BeZn₂Se₂Te (space group P3m1, No. 156) (under biaxial strain of +1.5% in the (101̄0) plane) was studied in DD-r²SCANH, where its calculated VBM–CBM gap equals 1.71 eV.
In the lab, unstrained RbCrS2O8 (P-3) shows a saturation moment per atom of 0.25 μB (powder, 1.8 K, magnetisation against field). RbCrS2O8 (space group P-3) (+1.2% shear strain between [0001] and [1-100]) was studied in r2SCAN, where its net magnetization equals 0.25 Bohr magnetons per atom.
PbN₃Cl (space group P2₁/m, No. 11) was studied in G0W0+BSE, where its median of the optical transition energies equals 6.122 eV.
As measured, NiP2 (C2/c) has a volume of 14.50 Å³/atom (diffraction). Within PET-OMat-S (machine-learned potential), pyrite-type nickel diphosphide is found to have a V/N of 13.5 A^3/atom.